Calculated properties

La₃Zr₃Pd₈ (space group R3) / r2SCAN meta-GGA / theoretical density: 8.820 g/cm³ / average nearest-neighbor distance: 2.729 angstrom / a-axis length: 13.18 angstrom / unit-cell edge length c: 5.787 angstrom / mean distance between the zirconium site and the 10 closest atoms: 3.002 angstrom
Cs₂TeO₂F₄ (space group I4/mmm), under 3 GPa pressure / HSE06 hybrid DFT (remark: doubtful: two programs disagree under PBEsol) / mean atomic volume: 19.5 Å3/atom
MnCoPd2Ni2 (space group P2/m) / HISS (remark: doubtful: the cell isn't fully relaxed) / magnetic moment per atom: 1.41 μ_B/atom
ordered AlAs₀.₇₅Sb₀.₂₅ (space group R3m), ε_[0001] = -1%, uniaxial / N12 / mean atomic volume: 23.7 Å3/atom
HfTe₅ (space group Cmcm), uniaxial [100] strain of -4.5%, laterally clamped / r²SCAN+D3(BJ) / stress along the uniaxial loading direction (positive for tension): -4.482 GPa
ordered Y₂Hf₀.₅Zr₁.₅O₇ (space group R-3m), biaxial ε∥ = +1.5%, (0001) plane / r2SCAN meta-GGA / E_strain: 5.526 meV per atom / mean in-plane stress (negative in compression): 4.643 GPa
brookite (TiO₂) / r2SCAN meta-GGA / mean atomic volume: 10.8 Å3/atom; vs experiment: volume = 10.72 Å³/atom (diffraction)
WHf₂Si₂C₅ (space group R3m) / r2SCAN meta-GGA / electronic DOS in a window of about ±0.2 eV centered on the Fermi energy: 0.215 states/eV per atom
VZnGa₂ (space group I-4m2), uniaxial [001] strain of +2.4%, laterally clamped / LAK / calculated band-gap energy: 0.00 eV
LiBi (space group P4/mmm) / DFT-LDA / enthalpy of formation: -0.42 eV per atom
BaMgZn₂ (space group R3m), ε_[0001] = -2%, uniaxial / r²SCAN+SOC / mean atomic volume: 27.1 Å3/atom
LaCoIn₅ (space group P4/mmm), shear strain of +2.25% between the [100] and [001] directions / PET-OMat-S (machine-learned potential) / E_strain: 1.254 meV per atom / tangential stress: 0.746 GPa
CaMgPH (space group R-3m), +2% (0001) biaxial strain, out-of-plane dimension fixed / DD-PBE0 / calculated band-gap energy: 2.12 eV
Pb6S2SeTe3 (space group Pmmm) / HSE06 hybrid DFT / longest center-to-vertex distance in the Pb coordination polyhedron: 3.216 angstrom
Zr₄Pd₅In (space group P4/mmm), ε_[110] = +1%, uniaxial / DFT (PBEsol) / electronic DOS in a window of about ±0.2 eV centered on the Fermi energy: 0.911 states/eV per atom / E_strain: 0.294 meV per atom / stress along the uniaxial loading direction (positive for tension): 0.681 GPa
V3W (space group Immm) / RPA@r²SCAN / enthalpy of formation: -0.02 eV per atom
FeCoPd₆ (space group P4/mmm), biaxial ε∥ = -1.5%, (001) plane / MS-B86bl / magnetic moment per atom: 0.90 μ_B/atom
TlSe-type In₀.₅Ga₀.₅Se (space group I4/mcm), I4cm symmetry prior to optimization / WC / mean atomic volume: 25.5 Å3/atom
PtGe₃Ni₂Si₃ (space group Amm2), under 4 GPa pressure / DFT-LDA (remark: doubtful) / electronic DOS in a window of about ±0.2 eV centered on the Fermi energy: 0.384 states/eV per atom
C2Cl4N3P (space group Cmcm), -1.5% biaxial strain in the (010) plane / HSE06+D3 / calculated band-gap energy: 4.95 eV
Ti3V3MoCo (space group Fmmm) / r2SCAN meta-GGA / mean atomic volume: 14.4 Å3/atom
C₁₆H₁₁IO (space group P1) / GW (G0W0@r²SCAN) / calculated band-gap energy: 4.10 eV
C6H11NSe5 (space group P1) / r²SCAN+D3(BJ)-ATM (remark: doubtful) / harmonic mean of the directional hole effective masses: 3.580 mₑ
Fe₅GaIn₂ (space group P4/mmm) / GAM / magnetic moment per atom: 1.64 μ_B/atom